Simulation summary

formula & symmetry & observed & theory & bulk modulus B0 [GPa] \\
\hline
orthorhombic Ba3Au4Ge4 & Immm & - & DFT-r2SCAN & 61 \\
hexagonal Zr2RuGa3 & P63/mmc & - & DFT-r2SCAN & 151 \\
La4Mg3Rh2 & P2/m & - & DFT-r2SCAN & 41 \\
scheelite-type SrMoO4 & I41/a & bulk modulus 73 GPa & r²SCAN+rVV10 & 78 \\
Magnéli phase V5O9 & - & - & r²SCAN+rVV10 & 219 \\
MnPtSb6 & C2/m & - & DFT-r2SCAN & 49 \\
tetragonal Ag2BeSnSe4 & I-42m & - & DFT-r2SCAN & 56 \\
orthorhombic UMoO5 & Pcca & - & r²SCAN+U & 164 \\
rock-salt GaTe & Fm-3m & GaTe (C2/m): bulk modulus 36.1 GPa (high-pressure diffraction) & r²SCAN+rVV10 & 57 \\
InGa2Sb3 & Cc & - & DFT-r2SCAN & 50 \\
trigonal Ba2PdSn6 & P-3m1 & - & DFT-r2SCAN & 34 \\
matlockite (PbClF) & P4/nmm & - & r²SCAN+rVV10 & 60 \\